Calculated properties

[r2SCAN meta-GGA] Pt2Eu5 (space group #15): resistivity times mean free path along worst axis = 51.1 ×10⁻¹⁶ Ω m², spin polarisation of current = -24 %
[r2SCAN meta-GGA] Rh3Y (space group #194): states at the Fermi level = 0.81 per eV per atom
[r2SCAN+rVV10] S2ICl (space group P-1): electron mass (at 12° from [110]) = 1.1 m_e, electron mass (at 15° from the normal to the ab plane) = 2.4 m_e, electron mass (at 23° from a) = 11 m_e
[r2SCAN meta-GGA] AgPtLa (space group #51): resistivity times mean free path along worst axis = 26.9 ×10⁻¹⁶ Ω m²
[r2SCAN meta-GGA] SrMgGe (space group P4/nmm): states at the Fermi level = 0.019 per eV per atom
[r2SCAN meta-GGA] cementite-type tricobalt carbide: bulk modulus = 248 GPa; vs measured: bulk modulus = 237 GPa (synchrotron XRD in a diamond anvil cell)
[r2SCAN+rVV10] RhBa6F (space group #12): states at the Fermi level = 0.68 per eV per atom
[r2SCAN meta-GGA] Ga4CuNi3Ca2 (space group #115): states at the Fermi level = 0.51 per eV per atom